Calculated properties

Calculations on rhombohedral Cs<sub>2</sub>K<sub>2</sub>ZnBi<sub>2</sub> intermetallic [R-3m] with PBEsol+D3(BJ) (remark: doubtful: it includes the strain energy of another functional's geometry) yield an enthalpy of formation of -0.3 eV atom⁻¹. With PET-OMat-S (machine-learned potential), we obtain for a neutral Rh vacancy in CaRh2 [Fd-3m] (24-atom cell, Ca-rich) an energy of formation of 0.9 eV. In experiments on undoped FeSi2 (beta (orthorhombic), Cmce), the band gap is 0.81 eV (single crystal, 4 K, optical transmission). With HSE06, we obtain for Tl replacing Si (Tl<sub>Si</sub>) (site 1 of 2) in β-FeSi<sub>2</sub> (1 in every 16 substituted) a theoretical widest band gap in the vicinity of the Fermi level of 0.991 eV and a theoretical energy gap between occupied and unoccupied states of 0.000 eV. Calculations on the (100) surface of SrRu2Ge2 [I4/mmm] (6.4 Å film) with TASK yield a N(E) within ~0.2 eV of E<sub>F</sub> of 0.493 states/eV per atom. With HSE06, we obtain for the (001) surface plane of FeGeO<sub>3</sub> clinopyroxene [C2/c] (d<sub>slab</sub> = 10.0 Å) an E<sub>vac</sub> − E<sub>CBM</sub> of 4.2 eV. Calculations on the (010) surface plane of monoclinic K2 O5 S2 [P2<sub>1</sub>/m] (d<sub>slab</sub> = 9.2 Å) with HSE06 yield a surface formation energy of 0.3 J/m2. Calculations on a neutral He interstitial defect (He<sub>i</sub>) in cubic Cl1 Cu6 In1 O8 [Fm-3m] (32-site supercell, all Δμ = 0 relative to the elemental phases) with vdW-DF2 (remark: doubtful: it includes the strain energy of another functional's geometry) yield an energy of formation of 1.3 eV. Calculations on trigonal Br1 H1 I1 Y1 [P-3m1] with r2SCAN+rVV10 yield an enthalpy of formation of -1.8 eV atom⁻¹. With HSE06, we obtain for the (11-20) surface plane of trigonal Al2 In1 P1 Sb2 [P3m1] (d<sub>slab</sub> = 6.4 Å) a theoretical bandgap of 0.8 eV. Calculations on triclinic ordered AlGaSe<sub>0.25</sub>S<sub>0.25</sub>Te<sub>2.5</sub> [P1] with PBEsol yield a V/N of 30 Å³/atom. With LDA, we obtain for the (010) surface plane of orthorhombic Ba<sub>2</sub>In intermetallic [Pnma] (d<sub>slab</sub> = 5.8 Å) a N(E) within ~0.2 eV of E<sub>F</sub> of 0.951 states/eV per atom. Calculations on a neutral O vacancy defect (Vac<sub>O</sub>) (next to 2 La and 2 Lu) in monoclinic lanthanum yttrium lutetium oxide (La<sub>4</sub>YLuO<sub>9</sub>) [Cm] (30-site supercell, all Δμ = 0 relative to the elemental phases) with HSE06 yield an energy of formation of 6.6 eV. With N12, we obtain for triclinic barium calcium aluminum phosphide (Ba<sub>2</sub>CaAl<sub>2</sub>P<sub>4</sub>) [P-1] a theoretical widest band gap in the vicinity of the Fermi level of 0.328 eV and a theoretical energy gap between occupied and unoccupied states of 0.328 eV. Calculations on cubic nickel bismuth selenide (Ni<sub>3</sub>Bi<sub>2</sub>Se<sub>2</sub>) [I2<sub>1</sub>3] with r2SCAN yield a length of lattice vector a of 8.158 Å. Calculations on the (11-20) surface of La2Zr3Zn2 [R3m] (5.1 Å film) with r2SCAN yield a N(E) within ~0.2 eV of E<sub>F</sub> of 1.123 states/eV per atom. Calculations on monoclinic As3 Bi5 Se12 [Pm] with HSE06 yield an enthalpy of formation of -0.2 eV atom⁻¹. With r2SCAN+SOC, we obtain for the (001) surface plane of tetragonal MgIn<sub>8</sub> intermetallic [I4/mmm] (d<sub>slab</sub> = 7.3 Å) a work function φ of 4.1 eV. Calculations on vanadium replacing Ti (site 1 of 3) in trigonal zirconium titanium carbide (ZrTi<sub>5</sub>C<sub>6</sub>) [P-3m1] (with 5% vanadium) with r2SCAN yield a length of lattice vector a of 3.106 Å, a unit-cell parameter c of 15.18 Å, a ⟨d⟩ from the doped site to its 6 NNs of 2.141 Å and a relative change in volume per atom of -0.572 %. With BLYP, we obtain for tetragonal Hf<sub>2</sub>RuRh intermetallic [P4/mmm] a V/N of 18 Å³/atom. Calculations on I replacing Se (I<sub>Se</sub>) in rhombohedral Sb3 Se2 [R-3m] (1 in every 14 substituted) with HISS yield a N(E) within ~0.4 eV of E<sub>F</sub> of 0.381 states/eV per atom. With PBEsol, we obtain for the (110) surface plane of tetragonal ordered PbSe<sub>0.75</sub>Te<sub>0.25</sub> [P4/mmm] (d<sub>slab</sub> = 6.2 Å) a theoretical bandgap of 0.9 eV. Calculations on a neutral Zn vacancy defect (Vac<sub>Zn</sub>) in orthorhombic copper zinc rhodium oxide (CuZnRhO<sub>4</sub>) [Imma] (supercell size: 28 atoms) with PBEsol yield a N(E) within ~0.4 eV of E<sub>F</sub> of 0.645 states/eV per atom. Calculations on rhombohedral Ge1 Hf1 O6 Zn2 [R3] with PBEsol yield a G<sub>H</sub> of 51.24 GPa, a Hill-averaged Young's modulus of 139.8 GPa, a max. Γ phonon freq. (computed cell) of 668.9 cm^-1, a ΔE<sub>mix</sub> vs. R-3 ZnGeO<sub>3</sub> and R-3 ZnHfO<sub>3</sub> of 32.33 meV atom⁻¹, a polycrystalline Poisson's ratio ν (Hill average) of 0.364 and a longitudinal acoustic velocity (polycrystalline average) of 5.674 km s⁻¹. Calculations on monoclinic SrPt<sub>2</sub>In<sub>2</sub> intermetallic [C2/m] with MACE-MPA-0 (machine-learned potential) yield a V/N of 25 Å³/atom. Calculations on a neutral Cu-on-Ni antisite defect (Cu<sub>Ni</sub>) in hexagonal NiCu intermetallic [P6<sub>3</sub>/mmc] (supercell size: 36 atoms) with PBEsol yield a spin polarisation near the Fermi level of -16.00 % and a highest spin moment of any atom of 0.216 μB. Calculations on MgCdZn2TeSe3 [Pm] with PBEsol yield a ΔE<sub>mix</sub> vs. R3m MgCdZn<sub>2</sub>Te<sub>4</sub> and R3m MgCdZn<sub>2</sub>Se<sub>4</sub> of 34.23 meV atom⁻¹. Calculations on Pb replacing Bi (Pb<sub>Bi</sub>) in a sheet of nickel bismuth fluoride (NiBi<sub>2</sub>F<sub>8</sub>) (1 in every 6 substituted) with HSE06 (remark: not the ground state) yield an E<sub>vac</sub> − E<sub>CBM</sub> of 7.0 eV. With PBEsol, we obtain for a slab model of the (100) surface of PdGa<sub>3</sub> intermetallic (~8 Å thick) a work function φ of 4.1 eV. With PBEsol, we obtain for Fe14AlSi [P4/mmm] a N(E) within ~0.4 eV of E<sub>F</sub> of 1.000 states/eV per atom, a spin polarisation near the Fermi level of 11.98 % and a highest spin moment of any atom of 2.340 μB. With PBEsol, we obtain for monoclinic As5 Ga6 Sb1 [Cm] an enthalpy of formation of -0.1 eV atom⁻¹. With optB88-vdW, we obtain for the (110) surface plane of tetragonal ScZr<sub>3</sub>Cu<sub>4</sub> intermetallic [P4/mmm] (d<sub>slab</sub> = 11.3 Å) a N(E) within ~0.2 eV of E<sub>F</sub> of 1.162 states/eV per atom. With BLYP, we obtain for the (10-10) surface of Be3N2 [P63/mmc] (7.4 Å film) (remark: doubtful: it includes the strain energy of another functional's geometry) a surface formation energy of 1.3 J/m2.